DFT results

At the r²SCAN level, Sr3In11 (Immm) shows a volume of 28 Å³/atom. Experimentally, it has a volume of 28.10 Å³/atom (170 K, diffraction).